Pd [Fm-3m], +1.2% uniaxial strain along [001] by r²SCAN -> V/N 14.9 Å³/atom [observed: unstrained Pd (Fm-3m): volume 14.75 Å³/atom (diffraction)]
LaI (lanthanum monoiodide) [P63/mmc, no. 194] by GGA-PBEsol (remark: without LO-TO splitting) -> maximum zone-center phonon frequency (no LO-TO splitting) 144 cm-1
AlAsInP [P3m1, no. 156], +0.75% (0001) biaxial strain by GGA-PBEsol -> a-axis length 4.106 Å, length of lattice vector c 6.666 Å, mass density 4.225 g cm⁻³, mean nearest-neighbour (NN) spacing 2.441 Å, distance from aluminum to the closest atom in its first coordination shell 2.369 Å, longest center-to-vertex distance in the Al coordination polyhedron 2.494 Å
N2NbZr [P4/nmm, no. 129] by SevenNet-0 (machine-learned potential) -> bulk modulus K 268 GPa
rhombohedral germanium telluride, -1% (0001) biaxial strain by GGA-PBEsol -> computed bandgap 0.23 eV [observed: unstrained GeTe (R3m): optical gap 0.8 eV (crystalline, approximate absorption edge, probably Burstein-shifted above the true gap)]
Cs4ICl3 [Im-3m] by GGA-PBE -> v_t (polycrystal) 1.473 km s⁻¹, elastic Debye temperature θ_D 144.6 K
Na2Se (sodium selenide) [Fm-3m, no. 225], with the lattice vectors of Na2S by HSE -> computed bandgap 3.43 eV
Cd3STe2 [I-4m2] by GGA-PBEsol -> ΔE_f -0.43 eV per atom
Ag [Fm-3m] by DFT-LDA -> V/N 16.0 Å³/atom [observed: volume 17.06 Å³/atom (diffraction)]
Ca2PI [R-3m] by BLYP+D3(BJ) -> ΔE_f -1.91 eV per atom
cubic perovskite KTO by GGA-PBE -> V/N 13.1 Å³/atom [observed: volume 12.69 Å³/atom (298 K, diffraction)]
CsCl-type LaMg, [001] axis strained uniaxially by -1% by GGA-PBEsol -> basal-plane ρλ 14.34 10⁻¹⁶ Ω m², ρλ along the c-axis 14.24 10⁻¹⁶ Ω m², ΔE vs. the undeformed cell 0.188 meV atom⁻¹, uniaxial stress (tension positive) -0.228 GPa
ordered Mg0.5Zn0.5O [P3m1, no. 156], [0001] axis strained uniaxially by +4.5% by GGA-PBEsol -> CBM effective mass 0.24 m_e
SiGe [P-3m1], +3.6% uniaxial strain along [0001], other dimensions held by r²SCAN -> mean nearest-neighbour (NN) spacing 2.417 Å, distance from germanium to the closest atom in its first coordination shell 2.439 Å, longest center-to-vertex distance in the Ge coordination polyhedron 2.479 Å
bcc molybdenum, under 2.5 GPa by GGA-PBE -> computed bandgap 0.00 eV [observed: Mo (Im-3m) at ambient pressure: band gap 0 eV (a metal, no gap)]
ordered Sn0.5Ge0.25Si0.25 [P-4m2, no. 115], [001] axis strained uniaxially by +3% by DFT-LDA (remark: doubtful: the gap is so narrow that the bands may be crossed or inverted) -> computed bandgap 0.02 eV